KGeON (Pca21) by r2SCAN → formation energy -1.2 eV per atom
K2HgSiTe4 (I-42m) by r²SCAN+rVV10 → formation energy -0.7 eV per atom
YNiSn (P-62m, no. 189) by r2SCAN → formation energy -0.7 eV per atom
Pr5Ru2O12 (C2/m, no. 12) by r²SCAN+rVV10 → formation energy -2.9 eV per atom
As2I4 (P-1, no. 2) by r²SCAN+rVV10 → formation energy -0.2 eV per atom
low kalsilite (KAlSiO4) by r2SCAN → formation energy -3.0 eV per atom; vs observed: formation enthalpy -2111.8 kJ/mol (kalsilite, 298 K)
Li2S2O7 (Pnma, no. 62) by r2SCAN → formation energy -1.8 eV per atom
AgCuGa2Te2Se2 (C2) by r²SCAN+rVV10 → formation energy -0.4 eV per atom
Hf2TiN3 (P-3m1) by r2SCAN → formation energy -1.9 eV per atom
ThBC (P4_122, no. 91) by r2SCAN → formation energy -0.6 eV per atom
CrB-type ScGa by r2SCAN → formation energy -0.7 eV per atom
Ru2MnAl (Fm-3m, no. 225) by r2SCAN → formation energy -0.5 eV per atom
beta-Li3TaO4 by r2SCAN → formation energy -2.7 eV per atom
NaCu3Ni4O12 (Im-3) by r2SCAN → formation energy -0.9 eV per atom
Y2(SeO3)2(SeO4) (C2/c, no. 15) by HSE06 → formation energy -1.8 eV per atom
Ni2PdP (Cmcm, no. 63) by r2SCAN → formation energy -0.5 eV per atom
Ga2O3 (Cc, no. 9) by r2SCAN → formation energy -1.9 eV per atom; vs observed: Ga2O3 (monoclinic, C2/m): formation enthalpy -2.2576 eV/atom (298 K)
MnFe2Sn3 (Cmmm, no. 65) by r2SCAN → formation energy 0.0 eV per atom
Li6Cu9(PO4)8 (P-1) by r²SCAN+U → formation energy -2.0 eV per atom
K2AlH4F (P4/mmm, no. 123) by r2SCAN → formation energy -0.9 eV per atom
YInS3 (P2_1/m, no. 11) by r²SCANh → formation energy -1.6 eV per atom
bonazziite (As4S4) by HSE06+D3 → formation energy -0.1 eV per atom; vs observed: formation enthalpy -134.7 kJ/mol, or -0.1745 eV/atom (298.15 K, fluorine bomb calorimetry)
Pb7GeTe8 (Fm-3m) by r²SCAN+rVV10 → formation energy -0.4 eV per atom
Mg2ZnAs2 (P3m1, no. 156) by r²SCAN+rVV10 → formation energy -0.6 eV per atom